Simulation summary

| Compound | Space group | Case | Theory | Calculated smallest valence-to-conduction band gap at the same k-point [eV] | measured |
|---|---|---|---|---|---|
| In₂GaAs₃ | I4̄m2 | (1 0 0) face, d_slab = 4.2 Å | DFT (PBEsol) | 1.136 | - |
| TiGe₂O₆ | C2/c | (0 0 1) face, d_slab = 7.9 Å | hybrid DFT (HSE06) | 0.475 | - |
| ordered Sc₀.₅Al₀.₅N | - | (112̄0) surface slab, around 9 Å thick, {110} surface in the parent cubic setting, substitutional Ga on the outermost Al sites | DFT (PBE) | 1.103 | - |
| diaspore (HAlO2) | Pnma | - | DFT (PBE) | 6.064 | - |
| ordered W₀.₅Mo₀.₅O₃ | Pmc2₁ | 2D sheet, 1 monolayer | DFT (PBE) | 2.166 | - |
| ordered PbS₀.₅Se₀.₅ | R3̄m | - | PBE0@PBE | 1.367 | PbS0.5Se0.5 (alloy, Fm-3m): band gap = 0.33 eV (300 K) |
| TiCoBi | F-43m | (110) surface, 8.4 Å film | LAK | 0.444 | - |
| Na2O | Fm-3m | (111) surface, 9.6 Å film | WC | 1.733 | - |